## rhombohedral ordered Mg₀.₈Zn₀.₂Se [R3m]
HSE06 results
volume: 25.7 Å³/atom

## CsK2Au3Sb2 [R-3m]
r2SCAN+rVV10 results
volume: 31.1 Å³/atom

## beta-Ta₂N
r2SCAN results
volume: 13.3 Å³/atom

## NaC6H3O5N2·H2O [C2]
r2SCAN+rVV10 results
volume: 9.7 Å³/atom
lab value: volume = 10.05 Å³/atom (203 K, diffraction)

## monoclinic CaLa₂TiO₆ [P2₁/c]
HSE06 results
volume: 13.5 Å³/atom

## layered perovskite Sr₂IrO₄
r2SCAN results
volume: 13.9 Å³/atom
lab value: volume = 13.89 Å³/atom (diffraction)

## orthorhombic Ca₂Au₂Bi [Cmmm]
r2SCAN+rVV10 results
volume: 24.8 Å³/atom

## tetragonal Ba₃Hf₂O₇ [I4/mmm]
HSE06 results
volume: 15.8 Å³/atom